First-principles data

1. Ta3TiC4 (space group Cmmm, No. 65): r²SCAN average volume per atom 10.9 Å^3/atom
2. CdHg2SeS2 (space group I-4m2, No. 119): r²SCAN+rVV10 average volume per atom 26.5 Å^3/atom
3. ordered MgSnAs1.5P0.5 (space group C2, No. 5): r²SCAN average volume per atom 27.0 Å^3/atom
4. As2TeSe6 (space group C2/m, No. 12): vdW-DF3-opt2 average volume per atom 24.0 Å^3/atom
5. FeDyO3 orthoferrite: r²SCANh average volume per atom 11.1 Å^3/atom [experiment: volume = 11.31 Å³/atom (293 K, diffraction)]
6. low-cristobalite GaPO4: SCAN average volume per atom 13.7 Å^3/atom [experiment: volume = 13.89 Å³/atom (diffraction)]
7. Co5Y2B4 (space group Fmmm, No. 69): r²SCAN average volume per atom 11.2 Å^3/atom
8. ErRa2O3Cl (space group P4/nmm, No. 129): r²SCAN average volume per atom 21.3 Å^3/atom
9. ZrSbSe (space group Pnma, No. 62): r²SCAN average volume per atom 22.5 Å^3/atom
10. VScO4 (space group P-1, No. 2): r²SCAN+U average volume per atom 14.2 Å^3/atom [experiment: VScO4 (I41/amd): volume = 11.72 Å³/atom (diffraction)]
11. orthorhombic Nb2Bi2SrO9: HSE06 average volume per atom 14.0 Å^3/atom [experiment: volume = 13.53 Å³/atom (diffraction)]
12. InAlN2 (space group P3m1): r²SCAN average volume per atom 12.9 Å^3/atom